DFT results

| compound | symmetry | case | theory | computed min. direct gap [eV] | experiment |
|---|---|---|---|---|---|
| rhombohedral Sr2BN2I | R-3m | - | BLYP | 2.825 | - |
| rhombohedral TlGeI3 | R3m | ε_[0001] = -0.8%, uniaxial | HSE06@PBE | 1.254 | - |
| cubic perovskite potassium metatantalate | - | (001) in-plane biaxial strain of +2%, no out-of-plane cell relaxation | GW (G0W0@PBE) | 3.697 | unstrained KTaO3 (Pm-3m): smallest direct gap = 4.35 eV (single crystal, spectroscopic ellipsometry) |
| hexagonal ScGaO3 (scandium gallium oxide) | P63/mmc | - | r2SCAN meta-GGA | 3.694 | - |
| orthorhombic InAl2As3 (indium aluminum arsenide) | C222 | - | GGA-PBEsol | 1.052 | - |
| Na4Au2SbAs | Amm2 | -1.5% biaxial strain in the (100) plane | HSE06@PBE | 0.708 | - |
| SnMgSeTe | P3m1 | - | GW (G0W0@PBE) | 0.608 | - |
| wurtzite GaN | P63mc | on the lattice of AlN | GW (G0W0@PBE) | 3.929 | unstrained GaN (hexagonal, P63mc): band gap = 3.5 eV (0 K) |